Computed values

SrLaFeTiO6 (F-43m) was studied in HSE, where its largest unsigned sphere-projected magnetic moment among iron sites equals 4.01 μB.
MgFe2SnO6 (R3) was studied in HSE, where its largest unsigned sphere-projected magnetic moment among iron sites equals 3.98 μB.
Within HSE, CrTa3(PO4)6 (R3) is found to have a largest unsigned sphere-projected magnetic moment among chromium sites of 2.45 μB.
Within HSE, Li5FeF8 (Cmmm) is found to have a largest unsigned sphere-projected magnetic moment among iron sites of 4.09 μB.
Sr2Cu5F14 (C2/c) was studied in HSE, where its largest unsigned sphere-projected magnetic moment among copper sites equals 0.82 μB.
MnFeTi(PO4)3 (R3c) was studied in HSE, where its largest unsigned sphere-projected magnetic moment among manganese sites equals 4.34 μB and its largest unsigned sphere-projected magnetic moment among iron sites equals 4.04 μB.
Within HSE, Ba3CaCo2O8 (P-3m1) is found to have a largest unsigned sphere-projected magnetic moment among cobalt sites of 3.04 μB and a largest unsigned sphere-projected magnetic moment among oxygen sites of 0.45 μB.
BaHoCo4O7 (Cmc2_1) was studied in HSE (remark: 4f moments left out), where its largest unsigned sphere-projected magnetic moment among cobalt sites equals 2.86 μB and its largest unsigned sphere-projected magnetic moment among oxygen sites equals 0.14 μB.
Within HSE, Ni5GeS2 (I4/mmm) is found to have a largest unsigned sphere-projected magnetic moment among nickel sites of 0.57 μB.
Within HSE, Sr2Pt3O9 (I23) is found to have a largest unsigned sphere-projected magnetic moment among platinum sites of 0.27 μB and a largest unsigned sphere-projected magnetic moment among oxygen sites of 0.12 μB.
A-site-ordered perovskite PrCu3Mn4O12 was studied in HSE (remark: 4f moments left out), where its largest unsigned sphere-projected magnetic moment among manganese sites equals 2.92 μB and its largest unsigned sphere-projected magnetic moment among copper sites equals 0.73 μB.
Within HSE, RbLiUCl5 (C2/c) is found to have a largest unsigned sphere-projected magnetic moment among uranium sites of 2.72 μB.
C8H6CuN8 (C2/c) was studied in HSE, where its largest unsigned sphere-projected magnetic moment among copper sites equals 0.75 μB.
Within HSE, Rb2LaHgF8 (P-1) is found to have a largest unsigned sphere-projected magnetic moment among mercury sites of 0.34 μB and a largest unsigned sphere-projected magnetic moment among fluorine sites of 0.17 μB.
Cs2CuF6 (I4/mmm) was studied in HSE, where its largest unsigned sphere-projected magnetic moment among copper sites equals 0.52 μB and its largest unsigned sphere-projected magnetic moment among fluorine sites equals 0.14 μB.
Ti3NSe3 (P21/m) was studied in HSE, where its largest unsigned sphere-projected magnetic moment among titanium sites equals 0.48 μB.
Within HSE, CrOF (P21/m) is found to have a largest unsigned sphere-projected magnetic moment among chromium sites of 2.48 μB.
In the lab, Sr2MnO4 (K2NiF4 type, I4/mmm) shows an ordered moment of 2.42 μB (for Mn, along c, neutron diffraction). Sr2MnO4 (P2_1/c) was studied in HSE, where its largest unsigned sphere-projected magnetic moment among manganese sites equals 2.33 μB.
Within HSE, Mn5VCl12 (C2/m) is found to have a largest unsigned sphere-projected magnetic moment among manganese sites of 4.50 μB and a largest unsigned sphere-projected magnetic moment among vanadium sites of 2.50 μB.
When BaCoO3 (P63/mmc) is measured, the ordered moment is 0.53 μB (for Co, by neutron diffraction, on a powder). hexagonal barium cobaltite was studied in HSE, where its largest unsigned sphere-projected magnetic moment among cobalt sites equals 0.99 μB.
Nb2WSe2S4 (Cm) was studied in HSE, where its largest unsigned sphere-projected magnetic moment among niobium sites equals 0.28 μB and its largest unsigned sphere-projected magnetic moment among tungsten sites equals 0.26 μB.
Li5VCl8 (Cmmm) was studied in HSE, where its largest unsigned sphere-projected magnetic moment among vanadium sites equals 1.76 μB.
Within HSE, MgMn2Fe2(PO4)4 (Pm) is found to have a largest unsigned sphere-projected magnetic moment among manganese sites of 4.15 μB, a largest unsigned sphere-projected magnetic moment among iron sites of 4.01 μB and a largest unsigned sphere-projected magnetic moment among oxygen sites of 0.11 μB.
Within HSE, Li2AgZrF8 (I-4) is found to have a largest unsigned sphere-projected magnetic moment among silver sites of 0.68 μB.
Y2CrRuO7 (Imma) was studied in HSE, where its largest unsigned sphere-projected magnetic moment among chromium sites equals 2.42 μB, its largest unsigned sphere-projected magnetic moment among ruthenium sites equals 1.66 μB and its largest unsigned sphere-projected magnetic moment among oxygen sites equals 0.13 μB.
Cs2IrI2Cl4 (I4/mmm) was studied in HSE, where its largest unsigned sphere-projected magnetic moment among iridium sites equals 0.45 μB and its largest unsigned sphere-projected magnetic moment among iodine sites equals 0.10 μB.
La3FeO7 (Cmcm) was studied in HSE, where its largest unsigned sphere-projected magnetic moment among iron sites equals 2.86 μB and its largest unsigned sphere-projected magnetic moment among oxygen sites equals 0.18 μB.
MnVF4 (Cmmm) was studied in HSE, where its largest unsigned sphere-projected magnetic moment among manganese sites equals 4.28 μB and its largest unsigned sphere-projected magnetic moment among vanadium sites equals 2.29 μB.
CsTiCl3 (C2/m) was studied in HSE, where its largest unsigned sphere-projected magnetic moment among titanium sites equals 1.60 μB.
CaAgTi(PO4)3 (R3c) was studied in HSE, where its largest unsigned sphere-projected magnetic moment among silver sites equals 0.89 μB and its largest unsigned sphere-projected magnetic moment among oxygen sites equals 0.12 μB.
Within HSE, K2TaCl6 (potassium hexachlorotantalate(IV)) (Fm-3m) is found to have a largest unsigned sphere-projected magnetic moment among tantalum sites of 0.56 μB.
Within HSE, V2P2O7 (C2/m) is found to have a largest unsigned sphere-projected magnetic moment among vanadium sites of 2.27 μB.